Computed values

## tetragonal KYNb2O6 (space group No. 121)
DFT-LDA results
calculated energy band gap: 0.00 eV

## CTe2 (space group P42/mnm)
HSE06+D3 results
calculated minimum direct band gap: 2.367 eV

## C14N2H6SeS (space group P1)
rVV10 results
CBM effective mass: 0.47 m0

## A15 Cr3Pt
DFT-LDA results
density of states within about 0.2 eV of the Fermi energy: 1.414 states/eV per atom

## monoclinic Ga3BN3P (space group No. 8)
PET-OMat-S (machine-learned potential) results
cell volume per atom: 12.1 A^3/atom

## Ti2GaN (space group P63/mmc)
AM05 results
density of states within about 0.2 eV of the Fermi energy: 0.408 states/eV per atom

## monoclinic V4Pd4AgAu3 (space group No. 5), (001) in-plane biaxial strain of +1%
DFT (PBEsol) results
remark: doubtful
cell volume per atom: 14.8 A^3/atom

## orthorhombic Cu3Pb (space group No. 59)
DFT (PBEsol) results
cell volume per atom: 15.2 A^3/atom

## half-Heusler ErNiBi
r2SCAN meta-GGA results
cell volume per atom: 21.9 A^3/atom

## YMnIn (space group C2/m)
r2SCAN meta-GGA results
mean Mn-site bond distance (CN = 9): 2.720 angstrom

## hexagonal Fe2Si (space group No. 189)
SCAN results
net magnetization: 1.42 μB/atom

## tetragonal ZrTaRu2 (space group No. 123), uniaxial strain ε = +1.2% along [100]
r2SCAN meta-GGA results
calculated energy band gap: 0.00 eV

## triclinic C8H8OSe2 (space group No. 2)
MGGAC results
remark: doubtful
CBM effective mass: 6.16 m0

## TiNbSe2Te2 (space group P3m1)
PBEsol+DMFT results
long-time d-shell moment in the paramagnet (maximum over sites): 0.210 μ_B
max. instantaneous d moment: 1.755 μ_B
mass enhancement m*/m: 1.152

## tetragonal Mg2BeZn2Te5 (space group No. 119)
HSE06 hybrid DFT results
cell volume per atom: 29.3 A^3/atom

## trigonal TaNbInGe (space group No. 164)
DFT (PBEsol) results
calculated density: 10.15 g/cm^3
⟨d_NN⟩: 2.649 angstrom
length of lattice vector a: 3.328 angstrom
length of lattice vector c: 15.74 angstrom
mean Ge-site bond distance (CN = 6): 2.542 angstrom

## cubic Cr7Ge (space group No. 200), (111) in-plane biaxial strain of -1%
PET-OMat-S (machine-learned potential) results
cell volume per atom: 11.7 A^3/atom

## orthorhombic AgCu2GaS4 (space group No. 31), uniaxial strain ε = -1% along [001]
DFT (PBEsol) results
spectral reflectance at 589 nm: 4.897 %
real part of the complex refractive index at 589 nm: 1.457
extinction coefficient k at 589 nm: 0.302
real part of the complex refractive index at 193 nm: 2.266
extinction coefficient k at 193 nm: 1.549

## stannite-type Cu2ZnGeS4, uniaxial strain ε = +1% along [001]
HSE06 hybrid DFT results
cell volume per atom: 18.8 A^3/atom

## tetragonal Pd9AgBi2 (space group No. 123), pressurized to 2 GPa
r2SCAN+SOC results
cell volume per atom: 16.4 A^3/atom

## hexagonal CaAuAs (space group No. 189)
PET-OMAD-S (machine-learned potential) results
min. optical phonon freq. at Γ (imag. as negative): 46.68 1/cm

## cubic TiAl3, uniaxial strain ε = -1% along [110]
revTPSS results
cell volume per atom: 15.3 A^3/atom

## rhombohedral CdTe (space group No. 166)
r2SCAN+D3(BJ) results
cell volume per atom: 32.5 A^3/atom
measured: CdTe (F-43m): volume 34.01 Å³/atom (diffraction)

## trigonal Ge5SnS5Te (space group No. 156)
DFT (PBEsol) results
cell volume per atom: 22.2 A^3/atom

## monoclinic Cu2CdSnS2Se2 (space group No. 7)
DFT (PBEsol) results
configurational energy (Fmm2 ordering taken as zero): -2.184 meV/atom

## YZr2Co2 (space group I4/mmm)
MACE-MPA-0 (machine-learned potential) results
cell volume per atom: 19.7 A^3/atom

## monoclinic CrPd2Au6 (space group No. 12)
MACE-MPA-0 (machine-learned potential) results
remark: without LO-TO splitting
highest-frequency Γ mode without LO–TO splitting: 178 1/cm

## tetragonal Ti2Rh (space group No. 139), uniaxial strain ε = +3% along [001]
DFT (PBEsol) results
cell volume per atom: 15.0 A^3/atom

## monoclinic SrCd2Br6 (space group No. 12)
vdW-DF3-opt1 results
remark: doubtful: it includes the strain energy of another functional's geometry
enthalpy of formation: -1.48 eV/atom

## tetragonal LiTiPtGa (space group No. 131)
r2SCAN meta-GGA results
calculated density: 9.180 g/cm^3
⟨d_NN⟩: 2.706 angstrom

## monoclinic In3Al2Sb3As2 (space group No. 8)
HSE06 hybrid DFT results
strong-absorption edge at α = 10 × 10⁴ cm⁻¹: 2.094 eV
spectral reflectance at 589 nm: 37.17 %
real part of the complex refractive index at 589 nm: 4.064
extinction coefficient k at 589 nm: 0.478
real part of the complex refractive index at 193 nm: 1.028
extinction coefficient k at 193 nm: 2.426

## monoclinic AgAuS2 (space group No. 12)
r2SCAN-L results
remark: doubtful: it includes the strain energy of another functional's geometry
enthalpy of formation: -0.12 eV/atom